{"formula": "GeSi3", "sg": "P-6m2", "case": "+0.75% biaxial strain in the (11-20) plane", "xc": "GFN1-xTB (tight binding)", "remark": "without LO-TO splitting", "maximum zone-center phonon frequency (no LO-TO splitting) [cm⁻¹]": 436, "experimental value": "Si0.75Ge0.25 (diamond-type random alloy, Fd-3m): highest zone-centre phonon 502 cm⁻¹ (film, 300 K, Raman scattering)"}
{"formula": "potassium lanthanum titanium oxide KLaTi₂O₆", "sg": "Amm2", "xc": "GGA-PBEsol", "remark": "without LO-TO splitting", "maximum zone-center phonon frequency (no LO-TO splitting) [cm⁻¹]": 737}